{"formula": "ScHI2", "sg": "R3m", "case": "[1-100]–[0001] shear strain: +1.5%", "xc": "HSE06+BSE", "binding energy of the lowest direct exciton [eV]": 0.423, "energy of the lowest bright exciton [eV]": 2.869, "refractive index at 589 nm with excitons": 2.925}
{"formula": "Sc2AuAl4Ge2", "sg": "I4/mmm", "xc": "LAK", "calculated band gap [eV]": 0.0}
{"formula": "ScC2", "sg": "C2/m", "xc": "DFT (r2SCAN)", "elastic Debye temperature [K]": 660.7}
{"formula": "NbWMoSe6", "sg": "P3m1", "xc": "rVV10", "formation energy [eV/atom]": -0.6}
{"formula": "C5H3I2N", "sg": "Fmm2", "case": "uniaxially strained by -0.75% along [100]", "xc": "HSE06+D3", "lattice constant a [Å]": 6.947, "lattice constant b [Å]": 17.28, "lattice constant c [Å]": 6.223, "density [g/cm³]": 2.943, "mean distance to the nearest neighbour [Å]": 1.332, "shortest distance from C to its first shell of neighbours [Å]": 1.080, "lab value": "C5H3I2N (Fmm2): a = 6.804, b = 17.011, c = 6.196 Å (148 K, diffraction, on the paper's own axes)"}
{"formula": "Mo2FeGaN", "sg": "P4/mmm", "case": "using the Cr2FeGaN cell parameters", "xc": "DFT (PBEsol)", "bulk modulus [GPa]": 487}
{"formula": "EuMgSb", "sg": "I4/mmm", "xc": "MACE-MPA-0 (machine-learned potential)", "lowest optical phonon at the zone centre (negative if imaginary) [cm⁻¹]": 54.58}
{"formula": "Fe5Ir", "sg": "Cmmm", "case": "at a pressure of 7.5 GPa", "xc": "DFT (r2SCAN)", "calculated band gap [eV]": 0.0}
{"formula": "CdI2-type HfSe2", "case": "uniaxially strained by -1.5% along [0001]", "xc": "DFT-LDA", "energy relative to the unstrained cell [meV/atom]": 1.216, "uniaxial stress, positive in tension [GPa]": -0.802}
{"formula": "Y3Rh2ZnAu2", "sg": "Ama2", "xc": "DFT (PBEsol)", "volume [Å³/atom]": 20}
{"formula": "BeMg3S2Se2", "sg": "R3m", "case": "under biaxial strain of -1.5% in the (10-10) plane", "xc": "M05", "calculated smallest direct gap [eV]": 4.855}
{"formula": "PAsTe3", "sg": "P2_1/m", "xc": "PET-OMat-S (machine-learned potential)", "bulk modulus [GPa]": 27}
{"formula": "LuHBrI", "sg": "P-3m1", "xc": "r2SCAN+D3(BJ)", "density [g/cm³]": 6.847, "mean distance to the nearest neighbour [Å]": 2.581, "lattice constant a [Å]": 3.820, "lattice constant c [Å]": 14.69, "mean distance from the Lu site to its 3 nearest neighbours [Å]": 2.206}
{"formula": "C6Al2Cl10N2Se4", "sg": "P-1", "xc": "DFT-LDA", "remark": "doubtful", "hole mass (harmonic mean over directions) [m_e]": 2.945}
{"formula": "SrPb3V2O8", "sg": "Amm2", "case": "using the Ba3SrV2O8 cell parameters", "xc": "DFT (r2SCAN)", "mean distance to the nearest neighbour [Å]": 2.138, "mean distance from the Pb site to its 9 nearest neighbours [Å]": 2.753}
{"formula": "tetragonal SrHfO3", "sg": "I4/mcm", "case": "+0.75% uniaxial strain along [110]", "xc": "DFT (PBEsol)", "volume [Å³/atom]": 14}
{"formula": "Ba9Te2SeC9", "sg": "P-62m", "xc": "SCAN+rVV10", "electron effective mass [m_e]": 1.22}
{"formula": "CoCu2", "sg": "P-3m1", "case": "+1.5% biaxial strain in the (0001) plane", "xc": "PET-OMat-S (machine-learned potential)", "volume [Å³/atom]": 12}
{"formula": "Zr8C4S", "sg": "P-4m2", "xc": "DFT (PBEsol)", "density of states within about 0.4 eV of the Fermi level [states/eV per atom]": 0.500}
{"formula": "In2Ga3As3Sb2", "sg": "R3m", "case": "uniaxially strained by +1.5% along [0001], zero transverse strain", "xc": "DFT (PBEsol)", "energy relative to the unstrained cell [meV/atom]": 1.959, "uniaxial stress, positive in tension [GPa]": 1.608}
{"formula": "TiAu4", "sg": "I4/m", "case": "uniaxially strained by +1.5% along [110]", "xc": "DFT (r2SCAN)", "volume [Å³/atom]": 17}
{"formula": "Sr3Ta2ZrO9", "sg": "P-3m1", "xc": "DFT (r2SCAN)", "bulk modulus [GPa]": 187}
{"formula": "RuCoAl", "sg": "Cmcm", "xc": "DFT (PBEsol)", "volume [Å³/atom]": 13}
{"formula": "Zr4RuAu", "sg": "P4/mmm", "xc": "SCAN", "density of states within about 0.2 eV of the Fermi level [states/eV per atom]": 0.560}
{"formula": "NiAlSn", "sg": "F-43m", "case": "using the NiAlGe cell parameters", "xc": "DFT (r2SCAN)", "bulk modulus [GPa]": 233}
{"formula": "ZrTiNi2Ge2", "sg": "Pmn21", "xc": "DFT (PBEsol)", "volume [Å³/atom]": 14}
{"formula": "TiMn2S6", "sg": "C2/m", "case": "at a pressure of 4 GPa", "xc": "rev-vdW-DF2+SOC", "magnetic moment [μB/atom]": 0.6}
{"formula": "ZrSn4S4Se6", "sg": "P3m1", "xc": "DFT-LDA", "electron effective mass [m_e]": 0.41}
{"formula": "MgBe4SSe4", "sg": "R3m", "case": "(10-10)-plane biaxial strain: +3%, cell clamped out of plane", "xc": "DFT (PBEsol)", "remark": "doubtful", "electron effective mass [m_e]": 0.39}
{"formula": "LaScO3", "sg": "P2/c", "xc": "DFT (PBEsol)", "electron effective mass [m_e]": 1.32}
{"formula": "Zr2Nb3Te4", "sg": "Cm", "xc": "DFT (PBEsol)", "mean distance from the Zr site to its 7 nearest neighbours [Å]": 2.905}
{"formula": "KLuO2", "sg": "R-3m", "xc": "PBEsol+SOC", "calculated smallest direct gap [eV]": 3.533}